AuInAl in F-43m by SevenNet-0 (machine-learned potential) -> bulk modulus 76 GPa
LaAgO2 in R-3m, at 10 GPa by GGA-PBEsol (remark: without LO-TO splitting) -> highest optical phonon frequency at Γ 644 cm-1
tetragonal GeO₄Zr in P4/nbm by SevenNet-0 (machine-learned potential) (remark: without LO-TO splitting) -> highest optical phonon frequency at Γ 759 cm-1 [observed: GeO4Zr (I41/a): highest zone-centre phonon = 802 cm⁻¹ (powder, Raman spectroscopy)]
MgCdSn2O6 in R3, +2% uniaxial strain along [1-100] by GGA-PBEsol -> average electron effective mass 0.22 m_0
tetragonal C₂Cr₂TiW in P4mm by GGA-PBE -> density of states within about 0.2 eV of the Fermi energy 0.600 states/eV per atom
rhombohedral CoCu in R3̄m by GGA-PBEsol -> net magnetization 0.78 μB per atom
TiPdS4 in P2/m, on the lattice of HfPdS4 by rVV10 (remark: doubtful) -> density of states within about 0.2 eV of the Fermi energy 0.208 states/eV per atom
monoclinic AsIn₃PSb in Cm, (001) biaxial strain, ε = -3.6% by GGA-PBE -> largest P–ligand distance in the first coordination shell 2.600 angstrom, ε_zz (z normal to the (001) plane) 3.246 %
rhombohedral ordered Si₀.₅Ge₀.₂₅Sn₀.₂₅ in R3m by PW91 -> cell volume per atom 25.2 Å3/atom
rhombohedral AsO₃Ru in R3m, (0001) biaxial strain, ε = -1.6% by DFT-LDA -> length of lattice vector a 5.443 angstrom, unit-cell parameter c 7.247 angstrom, crystal density 6.001 g/cm3, nearest-neighbor distance averaged over all atoms 1.879 angstrom, minimum distance from Ru to its nearest neighbors 1.966 angstrom, largest Ru–ligand distance in the first coordination shell 2.039 angstrom
CrTiCAs in R3m by PW91 -> cell volume per atom 12.6 Å3/atom
CdHgZn3S5 in R3m by HSEsol -> calculated minimum vertical band gap 1.660 eV
TiNbCu6 in Pmm2 by PET-OMAD-S (machine-learned potential) -> cell volume per atom 12.7 Å3/atom
trigonal Se₄Te₂Zr₃ in P3̄m1 by rSCAN -> calculated bandgap 0.00 eV
cubic BiHfKLaO₆ in F4̄3m by GGA-PBEsol -> crystal density 7.422 g/cm3, nearest-neighbor distance averaged over all atoms 2.231 angstrom, length of lattice vector a 8.397 angstrom, mean bond length between the Bi site and its 6 nearest neighbours 2.169 angstrom
monoclinic CO₂ in C2/c by GGA-PBE -> mean bond length between the C site and its 4 nearest neighbours 1.396 angstrom
ScTlS2 in P63/mmc, +2.4% biaxial strain in the (10-10) plane, other dimensions held by GGA-PBE -> calculated bandgap 0.91 eV [observed: unstrained ScTlS2 (P63/mmc): band gap = 1.51 eV (optical)]
BiAsO4 in I-4 by PBE+D3 -> calculated bandgap 3.39 eV
rhombohedral CdP₂Ru in R3m by GGA-PBEsol -> cell volume per atom 20.3 Å3/atom
orthorhombic Ca₂O₆SnZr in Pmm2 by rigid-ion Morse (force field) -> lowest zone-center optical phonon frequency (negative if imaginary) 61.16 cm-1
monoclinic GeIn₂O₇Si in Cm, (100) biaxial strain, ε = +0.75% by GGA-PBE (remark: without LO-TO splitting) -> highest optical phonon frequency at Γ 1034 cm-1
tetragonal CdHgSeTe in P4/mmm by GGA-PBE (remark: doubtful: it includes the strain energy of another functional's geometry) -> ΔH_f -0.19 eV atom⁻¹
monoclinic GeO₈SiSn₂ in C2, +1.5% uniaxial strain parallel to [100] by HSE06@PBE -> calculated bandgap 4.44 eV
rhombohedral AgHO₆V₂ in R3 by GW (G0W0@PBE) -> calculated bandgap 2.02 eV